Calculated properties

At the DFT (PBEsol) level, rhombohedral LaAlO3 (space group R-3c) shows a modulus of rigidity (Hill average) of 48.37 GPa, a Hill-averaged Young's modulus of 134.1 GPa, a stiffness matrix element C13 of 96.95 GPa, a stiffness matrix element C33 of 405.7 GPa and a stiffness matrix element C44 of 97.24 GPa. Experimentally, it has a C13 of 93 GPa (Brillouin scattering and ultrasound), a C33 of 411 GPa (Brillouin scattering and ultrasound) and a C44 of 121 GPa (Brillouin scattering and ultrasound).
According to optB86b-vdW, Bi2LaLi2Na (space group No. 164) has a modulus of rigidity (Hill average) of 28.69 GPa, a Hill-averaged Young's modulus of 68.18 GPa, a stiffness matrix element C11 of 80.34 GPa, a stiffness matrix element C12 of 15.29 GPa and a stiffness matrix element C13 of 19.18 GPa.
According to DFT (PBEsol), O6Pd2Ti (space group No. 162) has a modulus of rigidity (Hill average) of 105.8 GPa, a Hill-averaged Young's modulus of 274.2 GPa, a stiffness matrix element C11 of 394.9 GPa, a stiffness matrix element C12 of 174.1 GPa and a stiffness matrix element C13 of 176.4 GPa.
According to PET-MAD-S 1.6+D3(BJ) (machine-learned potential), FrNaRbSb (space group No. 164) has a modulus of rigidity (Hill average) of 8.06 GPa, a Hill-averaged Young's modulus of 20.17 GPa, a stiffness matrix element C11 of 25.80 GPa, a stiffness matrix element C12 of 8.47 GPa, a stiffness matrix element C13 of 9.02 GPa and a stiffness matrix element C33 of 18.60 GPa.
At the PET-OMat-S (machine-learned potential) level, Cd4La3LuPd8 (space group No. 166) shows a modulus of rigidity (Hill average) of 25.37 GPa, a Hill-averaged Young's modulus of 67.89 GPa, a stiffness matrix element C11 of 128.4 GPa, a stiffness matrix element C12 of 68.95 GPa, a stiffness matrix element C13 of 50.27 GPa and a stiffness matrix element C33 of 72.44 GPa.
According to PET-OMat-S (machine-learned potential), GeMg3Sc2 (space group No. 6) has a modulus of rigidity (Hill average) of 29.67 GPa, a Hill-averaged Young's modulus of 74.32 GPa, a ν_VRH of 0.253, a polycrystalline longitudinal sound velocity of 5.408 km/s, a shear sound speed (polycrystalline) of 3.112 km/s and a Debye temperature derived from elastic moduli of 371.4 K.
According to DFT (r2SCAN), BaSe (space group No. 194) has a modulus of rigidity (Hill average) of 20.13 GPa, a Hill-averaged Young's modulus of 51.19 GPa, a stiffness matrix element C11 of 57.68 GPa, a stiffness matrix element C12 of 27.59 GPa and a stiffness matrix element C13 of 20.07 GPa.
At the MACE-MPA-0 (machine-learned potential) level, FeInRhZr (space group No. 216) shows a modulus of rigidity (Hill average) of 55.03 GPa, a Hill-averaged Young's modulus of 145.5 GPa, a stiffness matrix element C11 of 172.0 GPa, a stiffness matrix element C12 of 118.7 GPa, a stiffness matrix element C44 of 89.01 GPa and a ν_VRH of 0.322.
At the SG4 level, BeHg3S2Te2 (space group No. 160) shows a modulus of rigidity (Hill average) of 15.04 GPa, a Hill-averaged Young's modulus of 41.16 GPa, a stiffness matrix element C11 of 73.39 GPa, a stiffness matrix element C12 of 37.36 GPa, a stiffness matrix element C13 of 38.07 GPa and a stiffness matrix element C33 of 100.7 GPa.
At the DFT (PBEsol) level, Mg2S3TeZn2 (space group No. 160) (in the Mg2Cd2S3Te lattice) shows a modulus of rigidity (Hill average) of 19.05 GPa, a Hill-averaged Young's modulus of 47.64 GPa, a stiffness matrix element C11 of 58.01 GPa, a stiffness matrix element C12 of 18.03 GPa, a stiffness matrix element C13 of 14.65 GPa and a stiffness matrix element C33 of 77.02 GPa.
According to PET-MAD-S 1.6+D3(BJ) (machine-learned potential), RaSrSTe (space group R3m) (on the lattice of BaSrSTe) has a modulus of rigidity (Hill average) of 19.38 GPa, a Hill-averaged Young's modulus of 51.30 GPa, a stiffness matrix element C11 of 71.19 GPa, a stiffness matrix element C12 of 31.16 GPa, a stiffness matrix element C13 of 42.18 GPa and a stiffness matrix element C33 of 62.74 GPa.
At the SevenNet-l3i5 (machine-learned potential) level, CuDy2Ga (space group No. 123) (remark: not the ground state) shows a modulus of rigidity (Hill average) of 18.03 GPa, a Hill-averaged Young's modulus of 49.79 GPa, a stiffness matrix element C11 of 94.56 GPa, a stiffness matrix element C12 of 55.70 GPa, a stiffness matrix element C13 of 58.19 GPa and a stiffness matrix element C33 of 93.17 GPa.
According to DFT (PBEsol), CaPb2S3 (space group No. 164) (in the CaSn2S3 lattice) has a modulus of rigidity (Hill average) of 36.50 GPa, a Hill-averaged Young's modulus of 93.92 GPa, a stiffness matrix element C11 of 117.3 GPa, a stiffness matrix element C12 of 40.53 GPa and a stiffness matrix element C13 of 59.81 GPa.
At the PET-OMat-S (machine-learned potential) level, Pt2SrZn3 (space group No. 63) shows a modulus of rigidity (Hill average) of 30.71 GPa, a Hill-averaged Young's modulus of 82.04 GPa, an E − E(P6/mmm) of -6.60 meV/atom, a ν_VRH of 0.336, a polycrystalline longitudinal sound velocity of 3.603 km/s and a shear sound speed (polycrystalline) of 1.792 km/s.
At the PET-OMat-S (machine-learned potential) level, Ti3W (space group No. 71) shows a modulus of rigidity (Hill average) of 37.71 GPa, a Hill-averaged Young's modulus of 103.0 GPa, a ν_VRH of 0.366, a polycrystalline longitudinal sound velocity of 4.690 km/s, a shear sound speed (polycrystalline) of 2.155 km/s and a Debye temperature derived from elastic moduli of 282.6 K.
At the EAM (force field) level, Al7Ta6 (space group No. 166) shows a modulus of rigidity (Hill average) of 33.71 GPa, a Hill-averaged Young's modulus of 92.85 GPa, a stiffness matrix element C11 of 174.3 GPa, a stiffness matrix element C12 of 105.3 GPa, a stiffness matrix element C13 of 100.0 GPa and a stiffness matrix element C33 of 174.9 GPa.
At the PET-MAD-S 1.6 (machine-learned potential) level, PdSi2 (space group No. 225) shows a modulus of rigidity (Hill average) of 13.46 GPa, a Hill-averaged Young's modulus of 39.03 GPa, an E − E(C2/m) of -39.96 meV/atom, a ν_VRH of 0.450, a polycrystalline longitudinal sound velocity of 5.130 km/s and a shear sound speed (polycrystalline) of 1.546 km/s.
At the MACE-MPA-0 (machine-learned potential) level, Co4PdRu3 (space group P-6m2) (remark: not the ground state) shows a modulus of rigidity (Hill average) of 112.8 GPa, a Hill-averaged Young's modulus of 287.2 GPa, a stiffness matrix element C11 of 372.5 GPa, a stiffness matrix element C12 of 138.6 GPa, a stiffness matrix element C13 of 120.9 GPa and a stiffness matrix element C33 of 396.7 GPa.
According to PET-OMat-S (machine-learned potential), Mg4ZrScFe2Rh8 (space group I4/mmm) has a modulus of rigidity (Hill average) of 66.14 GPa, a Hill-averaged Young's modulus of 172.2 GPa, a stiffness matrix element C11 of 215.2 GPa, a stiffness matrix element C12 of 106.7 GPa, a stiffness matrix element C13 of 109.6 GPa and a stiffness matrix element C33 of 219.6 GPa.
At the SevenNet-0+D3(BJ) (machine-learned potential) level, GaO3Y (space group No. 74) shows a modulus of rigidity (Hill average) of 63.01 GPa, a Hill-averaged Young's modulus of 168.7 GPa, a ν_VRH of 0.339, a polycrystalline longitudinal sound velocity of 6.499 km/s, a shear sound speed (polycrystalline) of 3.211 km/s and a Debye temperature derived from elastic moduli of 479.2 K.
According to DFT (PBEsol), O4SiSn (space group No. 65) has a modulus of rigidity (Hill average) of 128.7 GPa, a Hill-averaged Young's modulus of 327.9 GPa, a ν_VRH of 0.274, a polycrystalline longitudinal sound velocity of 8.386 km/s and a shear sound speed (polycrystalline) of 4.680 km/s.
According to MACE-MPA-0 (machine-learned potential), GeIr2Ni2Si (space group No. 123) has a modulus of rigidity (Hill average) of 57.09 GPa, a Hill-averaged Young's modulus of 155.1 GPa, a stiffness matrix element C11 of 270.2 GPa, a stiffness matrix element C12 of 159.9 GPa, a stiffness matrix element C13 of 125.3 GPa and a stiffness matrix element C33 of 280.7 GPa.
At the DFT (PBEsol) level, AsBaK (space group No. 216) shows a modulus of rigidity (Hill average) of 11.44 GPa, a Hill-averaged Young's modulus of 29.63 GPa, a stiffness matrix element C11 of 45.27 GPa, a stiffness matrix element C12 of 13.57 GPa and a stiffness matrix element C44 of 9.17 GPa.
At the PET-OMat-S (machine-learned potential) level, CoIr2Nb (space group No. 123) shows a modulus of rigidity (Hill average) of 161.9 GPa, a Hill-averaged Young's modulus of 404.0 GPa, an E − E(Cmcm) of 20.00 meV/atom, a ν_VRH of 0.247, a polycrystalline longitudinal sound velocity of 5.556 km/s and a shear sound speed (polycrystalline) of 3.219 km/s.
According to DFT (PBEsol), ClLiO2 (space group No. 63) has a modulus of rigidity (Hill average) of 13.91 GPa, a Hill-averaged Young's modulus of 35.64 GPa, a ν_VRH of 0.281, a polycrystalline longitudinal sound velocity of 4.527 km/s and a shear sound speed (polycrystalline) of 2.497 km/s.
At the MACE-MPA-0 (machine-learned potential) level, Mn2HfTeO8 (space group Cmmm) (remark: doubtful: it relaxed to a cell whose proportions differ from the given one's by over 8%) shows a modulus of rigidity (Hill average) of 70.69 GPa, a Hill-averaged Young's modulus of 182.8 GPa, a ν_VRH of 0.293, a polycrystalline longitudinal sound velocity of 6.213 km/s, a shear sound speed (polycrystalline) of 3.362 km/s and a Debye temperature derived from elastic moduli of 487.4 K.
At the PET-MAD-S 1.6 (machine-learned potential) level, Cl6GeSr (space group No. 166) shows a modulus of rigidity (Hill average) of 8.01 GPa, a Hill-averaged Young's modulus of 20.42 GPa, a stiffness matrix element C11 of 17.15 GPa, a stiffness matrix element C12 of 5.19 GPa, a stiffness matrix element C13 of 13.52 GPa and a stiffness matrix element C33 of 73.27 GPa.
According to PET-OMat-S (machine-learned potential), Cu3MoSe4 (space group No. 215) has a modulus of rigidity (Hill average) of 21.31 GPa, a Hill-averaged Young's modulus of 52.41 GPa, a stiffness matrix element C11 of 65.09 GPa, a stiffness matrix element C12 of 15.87 GPa, a stiffness matrix element C44 of 19.36 GPa and a ν_VRH of 0.229.
According to PET-MAD-S 1.6 (machine-learned potential), C2ClFLa2P4 (space group No. 6) (remark: doubtful: it relaxed to a cell whose proportions differ from the given one's by over 8%) has a modulus of rigidity (Hill average) of 15.71 GPa, a Hill-averaged Young's modulus of 42.07 GPa, a ν_VRH of 0.339, a polycrystalline longitudinal sound velocity of 4.242 km/s, a shear sound speed (polycrystalline) of 2.093 km/s and a Debye temperature derived from elastic moduli of 248.8 K.
At the CHGNet 0.3.0 (machine-learned potential) level, CaO6V2 (space group No. 162) shows a modulus of rigidity (Hill average) of 18.98 GPa, a Hill-averaged Young's modulus of 52.70 GPa, a stiffness matrix element C11 of 148.9 GPa, a stiffness matrix element C12 of 102.4 GPa, a stiffness matrix element C13 of 46.02 GPa and a stiffness matrix element C33 of 84.02 GPa.
At the PET-OMat-S (machine-learned potential) level, Cr2NZn (space group No. 194) (remark: doubtful: it relaxed to a cell whose proportions differ from the given one's by over 8%) shows a modulus of rigidity (Hill average) of 76.84 GPa, a Hill-averaged Young's modulus of 192.4 GPa, a stiffness matrix element C11 of 223.2 GPa, a stiffness matrix element C12 of 51.67 GPa, a stiffness matrix element C13 of 101.8 GPa and a stiffness matrix element C33 of 214.0 GPa.
At the PET-OMat-S (machine-learned potential) level, TiNi6Pb (space group P4/mmm) shows a modulus of rigidity (Hill average) of 69.05 GPa, a Hill-averaged Young's modulus of 181.4 GPa, a stiffness matrix element C11 of 236.2 GPa, a stiffness matrix element C12 of 125.8 GPa, a stiffness matrix element C13 of 129.5 GPa and a stiffness matrix element C33 of 220.6 GPa.